formula, symmetry, system, method, remark, result, lab value
ReMoW2S8, "Pmm2, No. 25", -, PBE+D3(BJ), -, lattice constant a 3.138 Å; lattice constant b 12.11 Å; lattice constant c 5.461 Å; density 7.253 g/cm³; mean distance to the nearest neighbour 2.395 Å; shortest distance from Re to its first shell of neighbours 2.367 Å, -
NbWMoS6, Cm, +3% biaxial strain in the (010) plane, PBE+D3(BJ), -, "density of states within about 0.2 eV of the Fermi level 0.337 states/eV per atom; energy relative to the unstrained cell 12.46 meV/atom; mean in-plane stress, positive in tension 3.800 GPa", -
Ba2PSbS6, Fm-3m, -, LDA, -, volume 22.5 Å³/atom, -
HgPdMgCa2, "Imm2, No. 44", -, PET-OMat-S (machine-learned potential), -, shear modulus (Hill average) 15.18 GPa; Young's modulus (Hill average) 40.67 GPa, -
ordered InP0.125As0.875, "I-42m, No. 121", (110)-plane biaxial strain: +0.75%, PBEsol, -, strain normal to the (110) plane -0.571 %, -
MnCo2NiB4, Pm, -, r2SCAN, -, magnetic moment 0.14 μB/atom, -
thortveitite-type cadmium diarsenate, -, -3.6% strain applied along the [001] axis, PBEsol+D3, -, calculated smallest direct gap 1.914 eV, -
Nb2TaHfN4, "P3m1, No. 156", -, r2SCAN, doubtful: it includes the strain energy of another functional's geometry, formation energy -1.41 eV/atom, -
zirconium orthogermanate (ZrGeO4), "Cmmm, No. 65", -, rigid-ion Morse (force field), -, volume 11.1 Å³/atom, ZrGeO4 (I41/a): volume 10.41 Å³/atom (diffraction)
ordered GaTe0.5Se0.5, "P-3m1, No. 164", -, PET-OMAD-S+D3(BJ) (machine-learned potential), -, formation energy -0.36 eV/atom, -
CuAl, "P21/m, No. 11", (010)-plane biaxial strain: -1%, PBEsol, -, lattice constant a 6.138 Å; lattice constant b 2.723 Å; lattice constant c 6.694 Å; density 5.643 g/cm³; mean distance to the nearest neighbour 2.490 Å; shortest distance from Al to its first shell of neighbours 2.485 Å, unstrained CuAl (body-centered orthorhombic): density 5.13 g/cm³
In4Se3S, P-6m2, -, optB88-vdW, doubtful: the gap is so narrow that the bands may be inverted, electron effective mass 0.07 m_e, -
NbTaLi2O6, "Amm2, No. 38", "+4.5% (100) biaxial strain, out-of-plane dimension fixed", PBEsol, -, calculated smallest direct gap 3.446 eV, -
ordered Ge0.5Si0.5O2, "C2221, No. 20", +1% strain applied along the [001] axis, PBEsol, -, electron effective mass 0.53 m_e, -
Au5Cu3, "I4/mmm, No. 139", -, MACE-MPA-0 (machine-learned potential), -, elastic constant C44 51.85 GPa; Poisson's ratio (Hill average) 0.389; longitudinal speed of sound in a polycrystal 3.405 km/s; transverse speed of sound in a polycrystal 1.454 km/s; elastic Debye temperature 194.0 K, -
mercuric phosphide (Hg3P2), "Pn-3m, No. 224", -, SevenNet-0 (machine-learned potential), without LO-TO splitting, highest zone-center phonon 164 cm-1, -